First-principles data

According to SCAN, V2GeC MAX phase has an E_f of -0.6 eV per atom.

According to HSE06, pyrochlore Y2Ti2O7 (Fd-3m, no. 227) has an E_f of -3.5 eV per atom. Experimentally, it has a formation enthalpy of -3870 kJ/mol, or -3.65 eV/atom (powder, 298.15 K, oxide melt solution calorimetry).

At the LDA level, A-type Pr2O3 (P-3m1, no. 164) shows an E_f of -3.6 eV per atom. When it is measured, the formation enthalpy is -432.5 kcal/mol, or -3.751 eV/atom (hexagonal, 298 K).

According to vdW-DF-cx, L12 FePt3 (Pm-3m) has an E_f of -0.2 eV per atom. In experiments on it, the formation enthalpy is -82.6 kJ/mol, or -0.214 eV per atom (give or take 0.024).

At the r2SCAN+D3 level, rhombohedral SbI3 shows an E_f of -0.4 eV per atom. Experimentally, SbI3 (R-3) has a formation enthalpy of -24 kcal/mol (298 K).

At the revTPSS level, Tl4Nb2S11 (P-1) shows an E_f of -0.6 eV per atom.

At the vdW-DF2 level, NbMn2 Laves phase shows an E_f of -0.2 eV per atom. In experiments on it, the formation enthalpy is -45.04 kJ/mol (C14 Laves, MgZn2-type, 298 K, drop isoperibolic calorimetry in Ni bath).

At the MACE-MPA-0 (a learned potential that was trained on PBE), at its own relaxed structure and not DFT's level, Heusler Co2MnSi (Fm-3m) shows an E_f of -0.4 eV per atom. As measured, it has a formation enthalpy of -169 kJ/mol (at 298 K, by direct synthesis calorimetry).